At the LDA level, wurtzite Al0.75Sc0.25N alloyed with Mg and Si at 8.33% and 8.33% of the cation sites, respectively (fully relaxed, single Al28Sc12Si4Mg4N48 SQS) (remark: not checked against measurements) shows an a-axis length of 3.212 Å and a lattice constant c of 4.929 Å.
At the PBEsol level, perovskite CaTiO3 with 6 Ti replaced by Hf in a supercell of 8 formula units (single SQS, zero stress, space group P1, pseudocubic axes with a ≤ b ≤ c) (remark: not checked against measurements) shows a unit-cell dimension a of 3.923 Å, a lattice constant b of 3.932 Å, a lattice parameter c of 3.959 Å, a unit-cell volume per formula unit (V/Z) of 61.05 Å3, a mean interoctahedral B–X–B bond angle of 147.2 ° and a max(abs(α − 90°), abs(β − 90°), abs(γ − 90°)) of 1.8 °.
At the PBEsol level, anatase TiO2 co-doped with 1 In substituting for Ti and 1 interstitial Li per 8 formula units (lowest-energy ordering found, mechanically free, monoclinic Cm, ideal anatase axes chosen so that a ≤ b) (remark: not checked against measurements) shows a unit-cell dimension a of 3.817 Å, a lattice constant b of 3.846 Å, a lattice parameter c of 9.705 Å, a unit-cell volume per formula unit (V/Z) of 35.61 Å3 and a max(abs(α − 90°), abs(β − 90°), abs(γ − 90°)) of 0.2 °.
At the r2SCAN+rVV10 level, vacancy-compensated Y-doped Pca2₁ Hf0.5Zr0.5O2, Y on 18.8% of cation sites and vacancies on 4.69% of O sites (fully relaxed, single Hf13Zr13Y6O61 SQS) (remark: the polar phase is strongly distorted; a more distorted form of the stress-free polar phase is lower) shows an a-axis length of 5.241 Å, a b of 5.123 Å and a lattice constant c of 5.127 Å.
At the PBEsol level, an anatase TiO2 supercell of 16 formula units with 1 Y substituting for Ti and 1 F for O (lowest-energy configuration found, zero stress, space group Pm, axes of the ideal anatase cell with a ≤ b) (remark: not checked against measurements) shows a unit-cell dimension a of 3.775 Å, a lattice constant b of 3.797 Å, a lattice parameter c of 9.782 Å, a unit-cell volume per formula unit (V/Z) of 35.05 Å3 and a max(abs(α − 90°), abs(β − 90°), abs(γ − 90°)) of 0.1 °.
According to LDA, Ge-doped anatase TiO2 (2 Ge replacing Ti per 8 f.u.) (single SQS, zero stress, space group C2/m, ideal anatase axes with a ≤ b) (remark: not checked against measurements) has a unit-cell dimension a of 3.708 Å, a lattice constant b of 3.725 Å, a lattice parameter c of 9.461 Å, a unit-cell volume per formula unit (V/Z) of 32.67 Å3 and a max(abs(α − 90°), abs(β − 90°), abs(γ − 90°)) of 0.2 °.
According to PBEsol, polar orthorhombic (Pca2_1) Hf0.5Zr0.5O2, La on 3.12% of cation sites, Y on 3.12% of cation sites, compensating O vacancies on 1.56% of O sites (fully relaxed, single Hf15Zr15LaYO63 SQS) (remark: not checked against measurements) has an a-axis length of 5.259 Å, a b of 5.051 Å and a lattice constant c of 5.089 Å.
At the r2SCAN+rVV10 level, h-BN-like Al0.75Sc0.25N with 18.8% Si and 6.25% compensating vacancies on the cation sublattice, constrained to be planar (fully relaxed, single Al24Sc12Si9N48 SQS) (remark: not checked against measurements) shows an a-axis length of 3.356 Å and a lattice constant c of 4.254 Å.
According to LDA, GaN, layered hexagonal, buckling suppressed by constraint, In dopant on 33.3% of cation sites (in-plane lattice fixed to that of wurtzite (0001) at +2% biaxial strain, one Ga32In16N48 special quasirandom structure) (remark: not checked against measurements) has an a-axis length of 3.333 Å and a lattice constant c of 5.003 Å.
According to r²SCAN, WCoB (No. 62) (cell setting with b < a < c) has a unit cell dimension a of 5.695 Å, a lattice constant b of 3.232 Å and a lattice parameter c of 6.572 Å. In experiments on it, a = 5.745, b = 3.203, c = 6.652 Å (diffraction, on the paper's own axes).
At the PBEsol level, Al0.67Sc0.33N, layered hexagonal, buckling suppressed by constraint, La dopant on 8.33% of cation sites (in-plane lattice fixed to that of wurtzite (0001) at -1% biaxial strain, one Al28Sc16La4N48 special quasirandom structure) (remark: not checked against measurements) shows an a-axis length of 3.300 Å and a lattice constant c of 4.626 Å.
At the LDA level, rutile TiO2 (film orientation: (001), imposed fraction of misfit to SnO2: 50%, space group: I-4, axes: ideal rutile with a ≤ b) (remark: not checked against measurements; its symmetry isn't settled) shows a unit-cell dimension a of 4.638 Å, a lattice constant b of 4.638 Å, a lattice parameter c of 2.887 Å and a unit-cell volume per formula unit (V/Z) of 31.06 Å3.